First-principles data

Task: estimate the RS-DDH result for monoclinic C34H16 [P2_1/c] (-0.75% biaxial strain in the (001) plane).
Answer: theoretical smallest direct gap 2.742 eV

Task: estimate the MS2 result for triclinic C12H10Br2CdN2O4 [P-1] (on the lattice of C12H10Cl2CdN2O4).
Answer: theoretical smallest direct gap 2.514 eV

Q: What does r2SCANh give for rhombohedral AsCaIZn [R-3m]?
A: The theoretical smallest direct gap is 1.635 eV.

Measurements on LiO3Ta (R3c) find a smallest direct gap of 4.9 eV (298 K).
Q: What does LDA give for ferroelectric LiO3Ta?
A: The theoretical smallest direct gap is 3.677 eV.

Q: What does GW (G₀W₀@r2SCAN) give for tetragonal Ca3HfO7Ti [I4mm] (at 16 GPa)?
A: The theoretical smallest direct gap is 4.295 eV.

Q: What does r2SCANh give for tetragonal Br2FHSr2 [P-4m2] (on the lattice of Ba2HFBr2)?
A: The theoretical smallest direct gap is 5.277 eV.

Task: estimate the evGW0@r2SCAN result for tetragonal Ca2H4Pd [I4/mmm].
Answer: theoretical smallest direct gap 0.827 eV

Q: What does HSE06 give for Mg2SnZnO4 [P2/m] (at 16 GPa)?
A: The theoretical smallest direct gap is 1.642 eV and the median energy of the optical transitions is 5.960 eV.

As measured, GaSe (R3m) at ambient pressure has a band gap of 2.0 eV.
Task: estimate the DD-r2SCANH result for gamma-GaSe [R3m] (at 4.5 GPa).
Answer: theoretical smallest direct gap 2.052 eV

Q: What does HSE06 give for rhombohedral Pb4S5Sn [R-3m]?
A: The theoretical smallest direct gap is 0.572 eV.

Task: estimate the HSE06 result for orthorhombic O6Pb2SnZr [Pmm2] (-1% biaxial strain in the (001) plane).
Answer: theoretical smallest direct gap 3.987 eV, hole mass (harmonic mean over directions) 0.836 m_e, energy relative to the unstrained cell 2.633 meV/atom and mean in-plane stress, positive in tension -2.990 GPa

In experiments on unstrained O4ScV (I41/amd), the optical gap is 3.49 eV (77 K, lowest band of the luminescence excitation spectrum).
Q: What does HSE06 give for zircon-type O4ScV (+1% biaxial strain in the (001) plane)?
A: The theoretical smallest direct gap is 4.258 eV, the energy relative to the unstrained cell is 1.757 meV/atom and the mean in-plane stress, positive in tension is 2.616 GPa.